| Compound | Space group | System | Theory | Remark | Result | measured |
|---|---|---|---|---|---|---|
| Ta3VO10 | #6 | ε_biax = +0.8% in the (001) plane | GGA-PBEsol | doubtful: the cells may differ in a second way, such as a distortion that only some of them made, so their differences needn't come from the stated change | strain-induced change in total energy 1.882 meV atom⁻¹; average in-plane normal stress (+ tensile, − compressive) 2.809 GPa | - |
| PbSnAs2 | #160 | - | MS2 | - | theoretical band gap E_g 0.00 eV | - |
| CdI2-type HfSe2 | - | ε_biax = +1% in the (0001) plane | PBE+rVV10L | without LO-TO splitting | highest optical phonon frequency at Γ 210 1/cm | - |
| zinc-blende ZnS | F-43m | - | GGA-PBEsol | doubtful: it includes the strain energy of another functional's geometry | ΔE relative to P63mc (form 1) -1.50 meV atom⁻¹ | - |
| TaNbO5 | #11 | - | GGA-PBE | - | effective mass of electrons 0.58 m0 | - |
| W3TiSi5 | #8 | - | r²SCAN | - | density 9.766 g/cm^3; average nearest-neighbour interatomic distance 2.615 Å; cell parameter a 8.630 Å; lattice parameter b 3.249 Å; lattice constant c 9.652 Å; interaxial angle β in the conventional cell 111.6 deg | - |
| TaSi2 | #139 | using the ZrSi2 cell parameters | DFT-LDA | - | theoretical band gap E_g 0.00 eV | unstrained TaSi2 (P6422): band gap 0 eV (a metal, no gap) |
| Li16Ta2P8O | #148 | - | WC | - | effective mass of electrons 0.51 m0 | - |